DFT results

AgZnCdGaTe4 in Pm, no. 6 by LDA+U -> average volume per atom 30 A^3/atom
Ca4MgIn3 in R-3m by rMS-RPBEl -> near-Fermi-level density of states (DOS, window half-width ≈ 0.4 eV) 0.487 states/eV per atom
MgAs2O6 in P-31m, no. 162, neutral As vacancy (V_As), supercell of 27 atoms by GAM -> total spin magnetic moment of the cell 5 Bohr magnetons, highest spin moment of any atom 0.618 Bohr magnetons
MgZrIrIn(110) in F-43m, no. 216, film thickness 4.6 Å by DFT-r2SCAN -> electron work function 3.8 eV
Hf2Zr2TiN5 in I4mm, no. 107 by DFT-PBEsol -> single-crystal elastic constant C33 563.7 GPa, single-crystal elastic constant C44 128.1 GPa, Poisson's ratio from the Hill-averaged bulk and shear moduli 0.251, longitudinal wave speed cL in a polycrystal 7.132 km/s, polycrystalline transverse sound velocity 4.115 km/s, θD from the mean sound velocity 607.6 K
MnCo5Ga2(100) in I4/mmm, no. 139, film thickness 4.0 Å by DFT-r2SCAN -> near-Fermi-level density of states (DOS, window half-width ≈ 0.2 eV) 0.694 states/eV per atom, spin polarization P close to the Fermi level -37.42 %, highest spin moment of any atom 3.991 Bohr magnetons
KSmS2 in R-3m, (11-20) surface, 4.1 Å film by MACE-MPA-0 (machine-learned potential) -> surface energy γ 0.5 J/m^2
Nb3Br8 in P-3m1, sheet, 1 layer by DFT (LDA) -> calculated band-gap energy 0.0 eV [measured: bulk Nb3Br8 (layer-dimerized low-temperature phase, R-3m): optical gap 0.37 eV (single crystal, FTIR transmission spectroscopy)]
YSc2Al in P4/mmm by DFT-PBEsol -> near-Fermi-level density of states (DOS, window half-width ≈ 0.4 eV) 1.183 states/eV per atom
CrCo2Ge(110) in Fm-3m, no. 225, film thickness 4.0 Å by DFT-PBEsol -> near-Fermi-level density of states (DOS, window half-width ≈ 0.2 eV) 1.258 states/eV per atom, spin polarization P close to the Fermi level 43.79 %, highest spin moment of any atom 2.161 Bohr magnetons
AuCuSn2 in P3m1, no. 156, In at the Sn position (In_Sn) (site 4 of 8), on 1 of 24 sublattice sites by SOGGA -> near-Fermi-level density of states (DOS, window half-width ≈ 0.4 eV) 0.346 states/eV per atom
Zr3RuRh2 in P-3m1, no. 164, Hf at the Zr position (Hf_Zr) (next to 5 Rh and 3 Ru), on 1 of 18 sublattice sites by DFT-PBEsol -> substitution energy E_sub -0.2 eV
CaCdZnNAs in P21/m, no. 11 by DFT-r2SCAN (remark: doubtful: the cells may differ in a second way, such as a distortion that only some of them made, so their differences needn't come from the stated change) -> density 5.720 g cm⁻³, nearest-neighbor distance averaged over all atoms 2.235 Å, lattice constant c 7.322 Å
MoSi5C6 in P3m1, no. 156, neutral Si vacancy (V_Si) (site 1 of 5), supercell of 48 atoms by DFT-r2SCAN -> average outward displacement of the defect's nearest neighbors 0.293 Å, maximum host-atom displacement 0.362 Å
Mg7Sb in P-6m2, no. 187, In at the Mg position (In_Mg) (site 2 of 3), on 1 of 42 sublattice sites by AM05 -> near-Fermi-level density of states (DOS, window half-width ≈ 0.4 eV) 0.409 states/eV per atom
Cs2Al2P2S(010) in C2/m, no. 12, film thickness 9.9 Å by HISS+SOC -> ionisation energy 4.2 eV
Mo3Al8 in C2/m, no. 12, Cd at the Al position (Cd_Al) (site 2 of 4), on 1 of 24 sublattice sites by DFT-r2SCAN -> near-Fermi-level density of states (DOS, window half-width ≈ 0.4 eV) 0.258 states/eV per atom
Ag2HgGeTe4 in I-4, no. 82 by HISS -> calculated largest spacing between adjacent energy levels near the Fermi level 0.951 eV, calculated E_LUMO − E_HOMO 0.951 eV
TiMo3N4 in P63/mmc, S substituting for N (next to 6 Mo), 1 in 16 by rVV10 -> near-Fermi-level density of states (DOS, window half-width ≈ 0.4 eV) 0.509 states/eV per atom
Sc5ZrP6(010) in C2/m, no. 12, film thickness 11.1 Å by PET-OMat-S (machine-learned potential) -> surface energy γ 1.5 J/m^2
BaVF6 in R-3m, no. 166 by DFT-PBEsol -> formation energy per atom -3.3 eV atom⁻¹
filled skutterudite EuFe4P12, Mn at the Fe position (Mn_Fe), on 1 of 8 sublattice sites by MACE-MPA-0 (machine-learned potential) -> substitution energy E_sub 0.4 eV
Zr3Pd5(110) in P4/mmm, no. 123, film thickness 7.3 Å by DFT-HSE06 -> electron work function 4.0 eV
PdIn in Pm-3m, no. 221, Be at the Pd position (Be_Pd), on 1 of 16 sublattice sites by PET-MAD-S 1.6 (machine-learned potential) -> substitution energy E_sub 2.1 eV